Simulation summary

Calculations on CaLa2Ir in R3m (at 2 GPa) with HSE06 yield a density of states within about 0.2 eV of the Fermi energy of 0.928 states/eV per atom and a mean Fermi speed of 3.461 10⁵ m/s. With r²SCAN, we obtain for cubic TiO2 in Fm-3m a formation energy from the elements of -3.0 eV/atom. Experimentally, TiO2 (P42/mnm) has a formation enthalpy of -943.9 kJ/mol (298 K, CODATA review of thermochemical data). With PET-OMat-S (machine-learned potential), we obtain for Ta2CrMn2V in C2/m a V/N of 14 Å3/atom. Calculations on Sr3PbO4 in Amm2 (+4.5% biaxial strain in the (100) plane) with HISS yield a theoretical Eg^dir of 3.186 eV.